First-principles data

- triclinic Na6AsPS4Se4 in P1, -0.5% biaxial strain in the (001) plane: PET-OMAD-S+D3(BJ) (machine-learned potential) volume 21 Å³ per atom
- rhombohedral PtAuZn2Ge2 in R3m: DFT-PBE volume 19 Å³ per atom
- anatase titanium(IV) oxide in I4_1/amd, +1.5% biaxial strain in the (001) plane: Buckingham (force field) volume 12 Å³ per atom [measured: unstrained TiO2 (I41/amd): volume = 11.17 Å³/atom (diffraction)]
- PdSb in Fm-3m: LAK volume 23 Å³ per atom [measured: PdSb (P63/mmc): volume = 20.10 Å³/atom (diffraction)]
- L10 TiGa, -1.2% uniaxial strain along [001]: MACE-MPA-0 (machine-learned potential) volume 16 Å³ per atom
- α-sodium aluminum dioxide in R-3m, +0.5% uniaxial strain along [1-100]: DFT-PBE volume 10 Å³ per atom
- GeCr4O7 in P63: PBE+U volume 11 Å³ per atom
- AlBN2 in P-6m2, at 1 GPa: PBE+D3(BJ) volume 12 Å³ per atom